Computed values

[r²SCAN] CdMnZnTe₃ (Imm2): maximum local spin moment = 4.277 μB
[r2SCAN+rVV10] rhombohedral CrCl3 (R-3), -1.5% uniaxial strain along [11-20]: maximum local spin moment = 2.693 μB, energy relative to the unstrained structure = 1.090 meV/atom, uniaxial stress σ (positive in tension) = -1.067 GPa [expt.: unstrained CrCl3 (R-3): ordered moment = 2.86 μB (single crystal, for Cr, 5.5 K, single-crystal neutron diffraction)]
[optB88-vdW] SrFe₂HfO₆ (R3), +2% biaxial strain in the (0001) plane: maximum local spin moment = 3.755 μB
[LAK] Nd2NiO4 (I4/mmm), -1% biaxial strain in the (110) plane: maximum local spin moment = 2.662 μB [expt.: Nd2NiO4 (P42/ncm): ordered moment = 3.2 μB (for Nd, at 1.5 K, by neutron diffraction, on a polycrystal)]
[LDA (VWN)] La₂FeScO₆ (R3̄), +3% uniaxial strain along [0001]: maximum local spin moment = 3.860 μB
[PBE+U] LiCrAs2O7 (C2): maximum local spin moment = 2.910 μB
[HSE06] manganese telluride (MnTe) (P6₃/mmc), +3.6% biaxial strain in the (0001) plane: maximum local spin moment = 4.320 μB [expt.: MnTe (P63/mmc): ordered moment = 4.62 μB (for Mn, at 2 K, by neutron diffraction, on a single crystal)]
[PBE+U] GdPd₃Ga₂ (P6/mmm): maximum local spin moment = 6.950 μB
[HSE06] vanadium monoselenide (VSe) (Cmcm): maximum local spin moment = 2.366 μB
[PBE+U] LiFe₂P₂O₈ (Cm): maximum local spin moment = 4.340 μB
[r²SCAN] BaCuVF₆ (P3̄1c): maximum local spin moment = 2.000 μB
[LDA] Ca₂CoSi₂O₇ (P4̄2₁m), spins alternating (100) planes: maximum local spin moment = 2.482 μB [expt.: Ca2CoSi2O7 (melilite (averaged tetragonal structure), P-421m): ordered moment = 3.1 μB (single crystal, for Co, 2 K, single-crystal neutron diffraction)]
[PBE] PdCo (P3̄m1), -1% biaxial strain in the (0001) plane (remark: not the ground state): maximum local spin moment = 1.857 μB, energy relative to the unstrained structure = 2.960 meV/atom, average of the two in-plane principal stresses (tension taken as positive) = -3.441 GPa [expt.: unstrained PdCo (alloy, Fm-3m): ordered moment = 2 μB (for Co, neutron diffuse scattering)]
[LDA] manganese chloride (MnCl₂) (C2/m), +2% uniaxial strain along [100]: maximum local spin moment = 4.263 μB
[PBEsol] TiHf₂NbO₈ (P2), -1.5% uniaxial strain along [010]: maximum local spin moment = 0.417 μB, energy relative to the unstrained structure = 1.085 meV/atom, uniaxial stress σ (positive in tension) = -1.598 GPa
[LAK] alpha-LFP, -0.5% biaxial strain in the (001) plane: maximum local spin moment = 3.675 μB [expt.: unstrained LiFePO4 (olivine, Pnma): ordered moment = 3.93 μB (single crystal, for Fe, 10 K, single-crystal neutron diffraction)]